Calculated properties

CaFe3Tc4O12 (space group Im-3) was studied in r2SCAN meta-GGA, where its energy of formation equals -1.70 eV/atom.

PbAl₂O₄ (space group Ama2) was studied in HSE06 hybrid DFT, where its calculated band gap equals 4.97 eV.

Within r2SCAN meta-GGA, Rb₂Gd₄Pd₂O₉ (space group C2/m) is found to have a density of 7.28 g/cm³, an energy above competing phases of 41 meV/atom and a cohesive energy of 5.59 eV/atom.

RbPt₂B₂ (space group Fddd) was studied in r2SCAN meta-GGA, where its net moment equals 0.00 μB/atom.

ZnNiF₅ (space group C2) was studied in r2SCAN+U, where its volume equals 11.1 Å³/atom.

Within r2SCAN meta-GGA, Lu₂Ni₃Zn₁₄ (space group R3̄m) is found to have a volume of 14.4 Å³/atom.

Within DFT (PBE), L12 ZrAl₃ is found to have a net moment of 0.00 μB/atom.

Within r2SCAN+rVV10, IrSiS (space group P2₁/c) is found to have a net moment of 0.00 μB/atom.

Within r2SCAN+rVV10, Cs₃Sc₃Mo₂S₁₀ (space group C2/m) is found to have a net moment of 0.00 μB/atom.

Within r2SCAN meta-GGA, Pd₃Zn (space group Pm3̄m) is found to have a density of 11.00 g/cm³, an energy above competing phases of 44 meV/atom, a cohesive energy of 3.76 eV/atom and a states at Fermi level of 1.00 per eV per atom.

β-As₂Te₃ (space group R3̄m) was studied in r2SCAN+D4, where its net moment equals 0.00 μB/atom.

Within r2SCAN meta-GGA, Li2SnF6 (space group Fddd) is found to have a net moment of 0.00 μB/atom.

LiCuFe₄O₈ (space group R3m) was studied in HSE06 hybrid DFT, where its band gap by HSE06 equals 1.58 eV.

Within DFT (PBE), CoSbS (space group P2₁3) is found to have a net moment of 0.00 μB/atom.

Within r2SCAN+rVV10, Co(ClO₄)₂ (space group R3̄) is found to have an exfoliation energy of 12.3 meV/Å².

Within r2SCAN+rVV10, Rb₂PdS₂ (space group Immm) is found to have an energy of formation of -1.07 eV/atom.

Within r2SCAN+D4, As₂O₃ (space group Fdd2) is found to have a volume of 17.8 Å³/atom. As measured, As2O3 (P21/c) has a volume of 16.34 Å³/atom (298 K, diffraction).

Within HSE06 hybrid DFT, Y₂ICl₅ (space group Amm2) is found to have a calculated least direct gap of 3.62 eV.

(POCl3)(Cl2) (space group P21/m) was studied in r2SCAN+D4, where its density equals 1.96 g/cm³ and its energy above competing phases equals 36 meV/atom.

LiPmF₄ (space group I4₁/a) was studied in r2SCAN meta-GGA, where its energy of formation equals -4.04 eV/atom.

MnSiO₃ (space group C2/c) was studied in r2SCAN+U, where its largest atomic moment equals 4.24 μB, its magnetisation equals 0.00 T and its lead of parallel spins over the best other order equals -13 meV per magnetic atom.

Within r2SCAN meta-GGA, NASICON Na₄Zr₂Si₃O₁₂ is found to have a density of 3.39 g/cm³, an energy above competing phases of 2 meV/atom and a cohesive energy of 6.02 eV/atom.

Within DFT (PBE), TlBr (space group P6̄m2) is found to have a volume of 53.1 Å³/atom. In experiments on TlBr (Pm-3m), the volume is 31.52 Å³/atom (diffraction).

Within G0W0 with spin-orbit coupling, tolovkite (IrSbS) is found to have a calculated band gap of 1.92 eV.